{"compound": "orthorhombic Ag5In3Sb4", "space_group": "Pmm2", "system": "+1.8% [001]/[010] shear strain", "method": "PBEsol", "remark": "doubtful", "density of states N(E) averaged over approximately EF ± 0.4 eV [states/eV per atom]": 0.379}
{"compound": "HfIr3", "space_group": "Pm-3m", "method": "PBE", "volume per atom [A^3/atom]": 16, "experiment": "volume = 15.23 Å³/atom (diffraction)"}
{"compound": "VMo7N8", "space_group": "P3m1", "method": "PBEsol", "unit cell dimension a [Å]": 5.659, "lattice constant c [Å]": 5.582, "D_calc [g cm⁻³]": 8.954, "⟨dNN⟩ [Å]": 2.118}
{"compound": "orthorhombic InGaSe2", "space_group": "I222", "method": "PBEsol", "frequency of the lowest Γ-point optical mode (negative values denote imaginary frequencies) [cm-1]": -54.61}
{"compound": "cubic HfO2", "method": "PET-OMAD-S (machine-learned potential)", "B0 [GPa]": 272, "experiment": "HfO2 (PbCl2 type, Pnma): bulk modulus = 340 GPa"}
{"compound": "Mo4SSe5Te2", "space_group": "P3m1", "system": "P3m1 order with 12% unlike pairs", "method": "LDA", "remark": "doubtful: the gap is so narrow that the bands may be inverted", "electron effective mass [mₑ]": 0.63}
{"compound": "SrTiO3", "space_group": "Imma", "system": "-0.8% biaxial strain in the (001) plane", "method": "r2SCAN+rVV10", "electron effective mass [mₑ]": 0.66, "experiment": "SrTiO3 (Pm-3m): electron mass = 1.3 m_e (density-of-states, degenerate n-type, Schottky barrier tunnelling)"}
{"compound": "rhombohedral Zr6CN3", "space_group": "R3", "system": "uniaxial strain ∥ [0001]: +0.75%", "method": "LDA", "calculated electronic band gap [eV]": 0.0}
{"compound": "trigonal CuNi2O3", "space_group": "P-3m1", "method": "r2SCAN", "magnetization M [μB/atom]": 0.5}
{"compound": "Hg2SnS2Te", "space_group": "Imm2", "method": "AM05", "heat of formation [eV per atom]": -0.3}
{"compound": "NaCl-type AlAs", "method": "PBE", "transverse acoustic velocity vT in polycrystalline form [km s⁻¹]": 2.705, "Debye temperature (elastic) [K]": 340.1, "experiment": "AlAs (cubic, F-43m): Debye temperature = 417 K (300 K)"}
{"compound": "rock salt HfN", "space_group": "Fm-3m", "method": "PBEsol", "volume per atom [A^3/atom]": 11, "experiment": "volume = 11.53 Å³/atom (diffraction)"}
{"compound": "Cu2BiGaO4", "space_group": "P-3m1", "method": "MACE-MPA-0 (machine-learned potential)", "volume per atom [A^3/atom]": 14}
{"compound": "trigonal Cu2ScGaO4", "space_group": "P-3m1", "method": "rSCAN", "electron effective mass [mₑ]": 0.48}
{"compound": "trigonal Ca2NH", "space_group": "P-3m1", "system": "+3% [11-20]/[1-100] shear strain", "method": "PET-OMAD-S (machine-learned potential)", "energy relative to the unstrained structure [meV per atom]": 1.828, "shear stress τ [GPa]": 1.266}
{"compound": "tetragonal HfCrFe2", "space_group": "P4/mmm", "system": "uniaxial strain ∥ [001]: -2.4%", "method": "PBEsol", "density of states N(E) averaged over approximately EF ± 0.2 eV [states/eV per atom]": 1.166, "⟨vF⟩ [10⁵ m/s]": 1.971, "energy relative to the unstrained structure [meV per atom]": 5.603, "uniaxial tensile stress (negative in compression) [GPa]": -5.528}
{"compound": "orthorhombic Pd2InSb", "space_group": "Pmma", "method": "MACE-MPA-0 (machine-learned potential)", "heat of formation [eV per atom]": -0.5}
{"compound": "monoclinic V3Ag2GaO8", "space_group": "C2/m", "method": "PBE+U", "highest spin magnetic moment among all atomic sites [Bohr magnetons]": 1.910}
{"compound": "rhombohedral InGa3O6", "space_group": "R32", "method": "r2SCAN", "total energy with respect to the R3-ordered phase [meV per atom]": 1.105}
{"compound": "hexagonal NbSi2", "method": "r2SCAN", "elastic stiffness constant C33 [GPa]": 469.4, "elastic stiffness constant C44 [GPa]": 144.5, "Hill-averaged Poisson ratio": 0.176, "longitudinal sound speed in the polycrystalline material [km s⁻¹]": 8.261, "transverse acoustic velocity vT in polycrystalline form [km s⁻¹]": 5.180, "Debye temperature (elastic) [K]": 695.5, "experiment": "C33 = 468 GPa (single crystal, resonant ultrasound spectroscopy), C44 = 145.3 GPa (single crystal, resonant ultrasound spectroscopy), Poisson's ratio = 0.18 (single crystal, isotropic average of resonant ultrasound elastic constants), Debye temperature = 608 K (calorimetric, low-temperature specific heat)"}
{"compound": "ramsdellite MnO2", "space_group": "Pnma", "system": "+1.5% biaxial strain in the (001) plane", "method": "PBE", "longest O bond length in the first coordination shell [Å]": 1.932, "strain along the (001) plane normal [%]": -2.072}
{"compound": "zinc blende GaN", "space_group": "F-43m", "method": "PBEsol", "εs": 11, "experiment": "static permittivity = 9.3 (zincblende)"}
{"compound": "cubic MnFe", "space_group": "Pm-3m", "method": "revTPSS", "volume per atom [A^3/atom]": 11}
{"compound": "orthorhombic MoTeO6", "space_group": "Pmn21", "system": "(010)-plane biaxial strain: -1.5%, cell clamped out of plane", "method": "rev-vdW-DF2", "⟨dNN⟩ [Å]": 1.838, "minimum first-shell distance around O [Å]": 1.684, "longest O bond length in the first coordination shell [Å]": 1.985}